DFT results

PBEsol run on In₃As₂Sb (P1, No. 1), zinc incorporated on the indium sublattice (ZnIn) (site 4 of 6), 1/12 substitution finished: calculated gap between the highest occupied and lowest unoccupied levels = 0.000 eV
PBE run on chalcopyrite ZnGeAs2 (I-42d), Se substituting for As, 1 in 16 finished: unit-cell edge length a = 5.778 angstrom, c = 11.39 angstrom, avg. dopant–NN distance (4 neighbors) = 2.579 angstrom, ΔV_atom/V_atom = 1.121 %
WC run on YIn₃N₄ (Pm-3m, No. 221) finished: electronic density of states near the Fermi level (within about 0.4 eV) = 0.049 states/eV per atom
optB88-vdW run on Ni2SeTe (R3m), sheet, 3 layers finished: electronic density of states near the Fermi level (within about 0.2 eV) = 0.765 states/eV per atom
PBE run on HfMoCN (P3m1) finished: unit-cell edge length a = 3.000 angstrom, c = 5.775 angstrom, ρ_calc = 11.09 g/cc, average distance from each atom to its closest neighbor = 2.218 angstrom, smallest interatomic separation = 2.177 angstrom
revPBE+D3(BJ) run on ordered Ge₀.₄Sn₀.₆ (C2/m, No. 12), neutral tin vacancy defect (VSn) (next to 4 Sn), 30-atom supercell finished: electronic density of states near the Fermi level (within about 0.4 eV) = 0.251 states/eV per atom
HSE06@PBE run on PbSnSe2, sheet (remark: doubtful) finished: E_vac − E_VBM = 4.1 eV
PBEsol run on In2Al3Sb5 (P1), neutral Sb vacancy (site 5 of 5), 30-atom cell finished: calculated gap between the highest occupied and lowest unoccupied levels = 0.000 eV
HSE06@PBE run on zircon-type BNbO₄ finished: calculated largest gap near E_F = 4.955 eV, calculated gap between the highest occupied and lowest unoccupied levels = 4.955 eV
LAK run on In₂AlPAs₂ (Cm, No. 8) (remark: doubtful: the result may owe much to the strain of another method's geometry) finished: conduction-band effective mass = 0.12 m_0
PBEsol run on ordered Sn₀.₂Si₀.₈C (Cm, No. 8), phosphorus incorporated on the carbon sublattice (PC) (site 3 of 5), 1/15 substitution finished: ΔE_sub = 1.9 eV
PET-MAD-S 1.6 (machine-learned potential) run on rutile GeO2 (P42/mnm), (110) surface, 12.5 Å film finished: surface formation energy = 1.1 J m⁻²
MACE-MPA-0 (machine-learned potential) run on Mg₂ZnO₃(100) (P2₁/m, No. 11), 15.3 Å thick finished: surface formation energy = 2.0 J m⁻²
PBEsol run on CsCl-type cobalt aluminide(110), 12.0 Å thick finished: average distance from each atom to its closest neighbor = 2.415 angstrom, film thickness measured between the outermost atomic centers = 10.19 angstrom, smallest interatomic separation = 2.372 angstrom
HSE06@PBE run on WSSe (P3m1, No. 156) finished: calculated energy gap = 0.9 eV [experiment: WSSe (P3m1): optical gap = 1.84 eV (film, 1 layer, photoluminescence band centre)]
LDA run on GaTe (gallium telluride) (R3m, No. 160), 2D slab, 1-layer slab (remark: doubtful: it includes the strain energy of another functional's geometry) finished: cleavage energy = 0.2 J m⁻²
AM05 run on InGaAlSb₃(100) (Imm2, No. 44), 8.9 Å thick finished: calculated energy gap = 0.7 eV
PBEsol run on ordered Sc₀.₅In₀.₅N(110) (P4/mmm, No. 123), 11.4 Å thick finished: average distance from each atom to its closest neighbor = 2.229 angstrom, film thickness measured between the outermost atomic centers = 9.202 angstrom, smallest interatomic separation = 2.153 angstrom
LDA run on SrAg4AsSb (R3m), Si substituting for As, 1 in 4 finished: electronic density of states near the Fermi level (within about 0.4 eV) = 0.187 states/eV per atom
PBEsol run on WGeSi(100) (P4/nmm, No. 129), 9.8 Å thick finished: work function Φ = 4.8 eV
HSEsol run on ordered AlP₀.₅Sb₀.₅(11-20) (P3m1, No. 156), 8.2 Å thick finished: E_vac − E_VBM = 5.6 eV
LDA run on Co₂Ni (P-3m1, No. 164) finished: net spin moment = 1.3 μ_B/atom
LDA run on TaMoS₂Se₂ (P-6m2, No. 187), iodine incorporated on the selenium sublattice (ISe), 1/8 substitution (remark: doubtful: it includes the strain energy of another functional's geometry) finished: ΔE_sub = 0.3 eV
r2SCAN run on WN (tungsten mononitride) (P6₃mc, No. 186), (10-10) slab, 5.1 Å thick finished: electronic density of states near the Fermi level (within about 0.4 eV) = 0.750 states/eV per atom
r2SCAN run on Ta₃CN₂ (R32, No. 155) finished: unit-cell edge length a = 5.146 angstrom, c = 8.613 angstrom
PBE+D3(BJ) run on Hf₃ZrTe₅Se₃ (Cm, No. 8) finished: electronic density of states near the Fermi level (within about 0.4 eV) = 0.245 states/eV per atom
PET-OMAD-S+D3(BJ) (machine-learned potential) run on Sb₂S₃ (antimony sulfide) (C2/m, No. 12) finished: mean atomic volume = 22 Å³ per atom [experiment: Sb2S3 (Pnma): volume = 24.37 Å³/atom (diffraction)]
HSE06@PBE run on RbInS₂(110) (I-42d, No. 122), 10.4 Å thick finished: calculated energy gap = 3.1 eV
HSE06@PBE run on ordered CdAs₁.₅P₀.₅ (C2, No. 5) finished: calculated energy gap = 1.0 eV
PBE run on TlAlF₄ (thallium tetrafluoroaluminate) (I4/mcm, No. 140), oxygen incorporated on the fluorine sublattice (OF) (1-fold site), 1/16 substitution finished: calculated largest gap near E_F = 3.163 eV, calculated gap between the highest occupied and lowest unoccupied levels = 0.391 eV
TPSS run on ZrO₂ (zirconium dioxide), (100) slab, around 10 angstroms thick, outermost oxygen swapped out for selenium finished: E_vac − E_VBM = 5.8 eV
PBEsol run on CuH (P63mc), neutral H interstitial, 48-atom cell finished: maximum host-atom displacement = 0.376 angstrom